Simulation summary

half-Heusler lithium zinc antimonide by DFT-r2SCAN → volume per atom 21 Å3/atom
AsTe in Fm-3m by r2SCAN+rVV10 → volume per atom 25 Å3/atom
NaSbS2 in R-3m by r2SCAN+rVV10 → volume per atom 22 Å3/atom [lab value: NaSbS2 (P-1): volume = 23.95 Å³/atom (diffraction)]
K3BiF6 in Fm-3m by DFT-r2SCAN → volume per atom 21 Å3/atom
CeCoSi2 in Cmcm by DFT-r2SCAN → volume per atom 17 Å3/atom
NaCl-type zirconium monoarsenide by r2SCAN+rVV10 → volume per atom 20 Å3/atom [lab value: ZrAs (P63/mmc): volume = 20.16 Å³/atom (diffraction)]
Th2CN in R-3m by DFT-r2SCAN → volume per atom 18 Å3/atom
Heusler Fe2VAl by DFT-r2SCAN → volume per atom 11 Å3/atom
SrPtIn3 in I4mm by DFT-r2SCAN → volume per atom 26 Å3/atom
KSbSe2 in C2/c by r2SCAN+rVV10 → volume per atom 32 Å3/atom [lab value: KSbSe2 (P-1): volume = 30.48 Å³/atom (diffraction)]
Sc2Pt3Si2 in Pbam by DFT-PBEsol → volume per atom 16 Å3/atom [lab value: volume = 15.87 Å³/atom (298 K, diffraction)]
Cs2AgLuBr6 in Fm-3m by r2SCAN+rVV10 → volume per atom 34 Å3/atom